Calculated properties

orthorhombic CaCdCu₄O₆ (Pmm2), ε_biax = +1% in the (001) plane; PBEsol+DMFT; largest lasting moment of a d shell in the paramagnet 0.837 μB; largest instantaneous moment of a d shell 0.936 μB
monoclinic SrMg₂NiF₈ (P2/m), parallel (FM) spin order; r²SCAN; net moment 0.17 μB per atom
polar orthorhombic HfO₂ (Pca2₁), uniaxially strained by -1.5% along [001]; HSE06; calculated smallest direct gap 6.381 eV; hole mass (harmonic mean over directions) 1.869 m_e; energy relative to the unstrained cell 2.808 meV/atom; uniaxial stress, positive in tension -5.380 GPa [measured: unstrained HfO2 (phase not stated): smallest direct gap 5.9 eV]
monoclinic HfSn₂Te₆ (C2/m); r²SCAN+D3(BJ); lattice constant a 15.12 Å; lattice constant b 3.993 Å; lattice constant c 9.908 Å; density 6.751 g/cm³; mean distance to the nearest neighbour 2.899 Å; β of the conventional cell 103.7 °
tetragonal MgPbHg₂Te₄ (I4̄2m); HSE06; energy of formation -0.42 eV per atom
Pt5Ni2 (I4/mmm), +1.5% uniaxial strain along [110], other dimensions held; r²SCAN; net moment 0.47 μB per atom
monoclinic Cs₂BiSbO₄ (C2); RS-DDH; calculated smallest direct gap 4.244 eV
rhombohedral Sc₄IrPt₂Zn (R3̄m); r²SCAN; density 9.786 g/cm³; mean distance to the nearest neighbour 2.806 Å; lattice constant a 4.624 Å; lattice constant c 22.75 Å; mean distance from the Pt site to its 14 nearest neighbours 3.024 Å
trigonal ordered HfSe₁.₈Te₀.₂ (P3m1), ε_biax = +2% in the (0001) plane, all other strains zero; r²SCAN+D3(BJ); energy relative to the unstrained cell 8.614 meV/atom; mean in-plane stress, positive in tension 2.657 GPa
cubic PuMg₂ (Fd3̄m); HSE06; net moment 2.15 μB per atom
tetragonal Ba₂SrTlO (P4/mmm); PBEsol; volume 30.2 Å³ per atom
Pd5Cu4 (I4/mmm); AM05 (remark: doubtful: it includes the strain energy of another functional's geometry); energy of formation -0.07 eV per atom
rhombohedral Ba₄BiO₆ (R3̄c); MACE-MPA-0 (machine-learned potential); volume 19.8 Å³ per atom
monoclinic Cd₃Zn₈ (C2/m); PBEsol; density 7.891 g/cm³; mean distance to the nearest neighbour 2.635 Å; lattice constant a 10.21 Å; lattice constant b 3.763 Å; lattice constant c 10.40 Å; β of the conventional cell 115.0 °
tetragonal Ti₄MoCo₃ (P4/mmm); TM (remark: doubtful: it includes the strain energy of another functional's geometry); energy of formation -0.29 eV per atom
C4H6O2Se2 (P-1), on the lattice of C4H6O2S2; r²SCAN+rVV10; calculated smallest direct gap 1.943 eV
tetragonal KLiWO₄ (I4̄); evGW0@r²SCAN; calculated band gap 7.67 eV
tetragonal ZrNi₂Si₂ (I4/mmm), ε_biax = -1% in the (001) plane; r²SCAN; strain normal to the (001) plane 1.014 %
tetragonal Pt₃Cu₅ (P4mm); PBEsol; energy of formation -0.08 eV per atom
rhombohedral K₄CdCl₆ (R3̄c), ε_biax = +3% in the (0001) plane, all other strains zero; evGW0@r²SCAN; calculated band gap 7.17 eV
tetragonal ordered Ba₀.₅Sr₀.₅Te (P4/mmm); TPSSh; calculated band gap 2.27 eV
LaAu2CdGa2 (P-3m1); LDA; density of states within about 0.2 eV of the Fermi level 0.517 states/eV per atom
rhombohedral WB₂ (R3̄m); LDA; volume 9.3 Å³ per atom [measured: WB2 (P6/mmm): volume 8.03 Å³/atom (diffraction)]
Pd6In2SnSb (P-6m2); PET-OMat-S (machine-learned potential); shear modulus (Hill average) 20.20 GPa; Young's modulus (Hill average) 57.12 GPa; elastic constant C11 146.4 GPa; elastic constant C12 124.7 GPa; elastic constant C13 71.27 GPa; elastic constant C33 172.0 GPa
orthorhombic CrB₂ (Cmmm), ++−− spin pattern; PBEsol; volume 7.5 Å³ per atom [measured: CrB2 (P6/mmm): volume 7.82 Å³/atom (diffraction)]
Sc2Zr6SO (Fm-3m); PBEsol; energy of formation -0.93 eV per atom
Fe7Co2Al3 (C2/m); PBEsol+SOC; net moment 1.32 μB per atom
CsAuSe2 (P4/mbm), at 1.5 GPa; HSE06; lattice constant a 8.188 Å; lattice constant c 3.727 Å; density 6.485 g/cm³; mean distance to the nearest neighbour 2.773 Å; shortest distance from Au to its first shell of neighbours 2.475 Å; longest distance from Au to its first shell of neighbours 2.475 Å
monoclinic RuO₂ (C2/m); HISS (remark: doubtful); calculated band gap 0.54 eV [measured: RuO2 (phase not stated): band gap 0 eV (metallic, no gap)]
tetragonal IrRh₆Zn (P4/mmm); HSE06; volume 13.6 Å³ per atom
orthorhombic HgMgSeTe (Pmn2₁); r²SCAN; hole mass (harmonic mean over directions) 0.432 m_e; shear modulus (Hill average) 15.15 GPa; Young's modulus (Hill average) 40.71 GPa; Poisson's ratio (Hill average) 0.343; longitudinal speed of sound in a polycrystal 3.303 km/s
orthorhombic Ba₂SrO₃ (Immm), ordered variant in Imm2; HSE06; volume 19.8 Å³ per atom